Simulation summary

Pd₂Cd₅Au (Cmmm, no. 65) by vdW-DF3-opt1 -> electronic density of states near the Fermi level (within about 0.2 eV) 0.331 states/eV per atom
A15 V3Au (Pm-3n), -1.6% biaxial strain in the (110) plane by r²SCAN+SOC -> electronic density of states near the Fermi level (within about 0.2 eV) 1.592 states/eV per atom, total energy per atom referenced to zero strain 7.041 meV atom⁻¹, mean in-plane stress σ∥ (positive = tensile) -5.142 GPa
LaSc₂Ga₂ (I4/mmm, no. 139) by rVV10 -> electronic density of states near the Fermi level (within about 0.2 eV) 0.916 states/eV per atom
CaRu2Sb2 (I4/mmm), on the lattice of LaRu2Sb2 by r2SCAN meta-GGA -> electronic density of states near the Fermi level (within about 0.2 eV) 0.326 states/eV per atom, direction-averaged Drude plasma frequency 3.579 eV, bare in-plane plasma frequency ωp,ab 3.179 eV, intraband plasma frequency ωp (E ∥ c) 4.269 eV, orientation-averaged ρλ product 22.69 10⁻¹⁶ Ω m², ρλ figure of merit for basal-plane transport 27.33 10⁻¹⁶ Ω m²
CoNi₃ (I4/mmm, no. 139) by HSE06 hybrid DFT (remark: doubtful: the cell isn't fully relaxed) -> electronic density of states near the Fermi level (within about 0.2 eV) 0.319 states/eV per atom, spin polarization ratio near the Fermi energy -34.55 %, maximum local spin moment 2.294 μB [measured: CoNi3 (alloy, Fm-3m): ordered moment = 1.9 μB (for Co, neutron diffuse scattering)]
Ba₂Pt₃ (R-3m, no. 166) by HSE06 hybrid DFT -> electronic density of states near the Fermi level (within about 0.2 eV) 0.193 states/eV per atom, GH 26.60 GPa, E_VRH 69.80 GPa, C11 122.2 GPa, C12 65.63 GPa, C13 32.00 GPa
Sc4Au3 (R-3m) by BEEF-vdW -> electronic density of states near the Fermi level (within about 0.2 eV) 1.169 states/eV per atom
Fe₃Ni₄Ge (P4/mmm, no. 123), P = 8 GPa by r2SCAN meta-GGA -> electronic density of states near the Fermi level (within about 0.2 eV) 0.640 states/eV per atom, spin polarization ratio near the Fermi energy -54.90 %, maximum local spin moment 2.994 μB